CdC6O4Cl2·3H2O (C2/c): calculated and measured properties

### Volume
| source | value | notes |
|---|---|---|
| r²SCAN+rVV10 | 10.89 Å³/atom | calculated |
| measured | 11.47 Å³/atom | 293 K, diffraction |